Simulation summary

VO2(R) by LDA => average DOS within approximately ±0.2 eV of the Fermi level 0.589 states/eV per atom, spin polarisation in the vicinity of the Fermi level 51.26 %, maximum site-projected spin moment 0.846 μ_B
Cu3Al in P21/m, (010) surface, 4.0 Å film by EAM (force field) => surface energy 1.52 J m-2
Pb4SnSe5 in I4/mmm by PBE (remark: without LO-TO splitting) => maximum zone-center phonon frequency (no LO-TO splitting) 140 1/cm; vs expt.: Pb0.8Sn0.2Se (alloy, Fm-3m): highest zone-centre phonon 49 cm⁻¹ (film, 300 K, infrared reflectance)
CoAl3(11-20) surface in R-3m, 4.2 Å film by r2SCAN => magnetic moment per atom 0.38 μ_B/atom
ordered In0.5Al0.5P in P1, substitutional Sn on the Al site (Sn_{Al}) (site 4 of 4), 1 in 8 by PBE => a-axis lattice constant 4.098 angstrom, unit-cell parameter b 9.086 angstrom, c lattice constant 10.75 angstrom, average nearest-neighbor distance at the 4-coordinate dopant site 2.588 angstrom, relative variation of the volume per atom 1.981 %
MnSbSe2I in C2/m by MACE-MPA-0 (machine-learned potential) => mean atomic volume 28.2 Å3/atom; vs expt.: volume 27.15 Å³/atom (153 K, diffraction)
AuIn2(110) surface in Fm-3m, 9.2 Å film by r2SCAN (remark: doubtful) => average DOS within approximately ±0.2 eV of the Fermi level 0.381 states/eV per atom
Sn2PtS2Se4 in Cm by HSE06@PBE => theoretical electronic band gap 0.71 eV
ilmenite NiTiO3 by r2SCAN (remark: not the ground state) => theoretical maximum gap around the Fermi energy 2.243 eV, theoretical E_gap (HOMO-LUMO) 2.243 eV
TaCo2Al in P4/mmm, substitutional Cu on the Co site (Cu_{Co}), 25% Cu by PBE (remark: doubtful: the run may have ended in a false, metastable or unconverged electronic or spin state) => spin polarisation in the vicinity of the Fermi level -1.09 %, total spin moment per cell 0.242 μ_B, maximum site-projected spin moment 0.200 μ_B
MoFePt2(110) surface in P4/mmm, 5.7 Å film by PBEsol => average DOS within approximately ±0.2 eV of the Fermi level 0.972 states/eV per atom, maximum site-projected spin moment 3.062 μ_B
BaLaGaO4 in P212121, Cd substituting for Ga, 1 in 4 by MACE-MPA-0 (machine-learned potential) => substitution energy 3.62 eV
antiperovskite Ca3PbO in Pm-3m by r2SCAN => polycrystalline shear modulus in the Voigt-Reuss-Hill approximation 49.69 GPa, Young's modulus (Voigt–Reuss–Hill average) 115.9 GPa, C11 115.0 GPa, C12 29.36 GPa, C44 54.89 GPa, Voigt-Reuss-Hill Poisson ratio ν_VRH 0.166
GaAl2PAs2(010) surface in Imm2, 18.0 Å film by PBE+SOC => theoretical minimum direct energy gap 1.574 eV
Mo3WPt6Au6 in I4mm by PBEsol => magnetic moment per atom 0.46 μ_B/atom
AlB2-type TaB2 in P6/mmm, (11-20) surface, 6.2 Å film by rev-vdW-DF2 => theoretical electronic band gap 0.00 eV; vs expt.: bulk TaB2 (P6/mmm): band gap 0 eV (metallic, no gap)